First-principles data

| Formula | Space group | System | Theory | Remark | Result | experiment |
|---|---|---|---|---|---|---|
| Cl2 K1 Tl1 | P4/mmm, no. 123 | - | HSE06 | - | calculated maximum gap around the Fermi energy 2.953 eV; calculated energy separation between the highest filled and lowest empty states 2.953 eV | - |
| ilmenite-type CuVO3 | R-3 | Ag substituting for V, 1 in 8 | HSE06 | doubtful: the run may have ended in a false, metastable or unconverged electronic or spin state | calculated maximum gap around the Fermi energy 0.353 eV; calculated energy separation between the highest filled and lowest empty states 0.000 eV; net magnetic moment of the simulation cell (spin only) 2 μ_B; maximum site-projected spin moment 0.732 μ_B | - |
| α-stannous sulfide | Pnma, no. 62 | point defect Mo_Sn, 1 out of 16 | HSE06 | doubtful: the moment doesn't fit the electron count, so bands are partly filled on this k-mesh | calculated maximum gap around the Fermi energy 1.052 eV; calculated energy separation between the highest filled and lowest empty states 0.000 eV; net magnetic moment of the simulation cell (spin only) 2.5 μ_B; maximum site-projected spin moment 2.439 μ_B | undoped SnS (orthorhombic (GeS-type, Pnma)): band gap = 1.16 eV (single crystal, 20 K, x-polarised optical absorption) |
| magnesium monoxide | P3m1, no. 156 | point defect Cl_O (site 4 of 6), 1 out of 24 | PBEsol+D3(BJ) | - | calculated maximum gap around the Fermi energy 3.250 eV; calculated energy separation between the highest filled and lowest empty states 0.000 eV | undoped MgO (phase not stated): band gap = 7.8 eV (bulk value, approximate) |
| Cu2Ga2S3Te | C2 | - | HSE06 | - | calculated maximum gap around the Fermi energy 1.821 eV; calculated energy separation between the highest filled and lowest empty states 1.821 eV | - |
| Cu2 O8 Sr5 | I4/mmm, no. 139 | - | PBE0 | - | calculated maximum gap around the Fermi energy 2.770 eV; calculated energy separation between the highest filled and lowest empty states 2.770 eV | - |
| BaZnCO3F2 | P63/m | B substituting for C, 25% B | r2SCAN | - | calculated maximum gap around the Fermi energy 5.310 eV; calculated energy separation between the highest filled and lowest empty states 0.260 eV | - |
| ordered Mg0.25Hg0.75S | P-43m, no. 215 | point defect Cu_Mg, 1 out of 4 | HSE06 | - | calculated maximum gap around the Fermi energy 1.004 eV; calculated energy separation between the highest filled and lowest empty states 0.000 eV | - |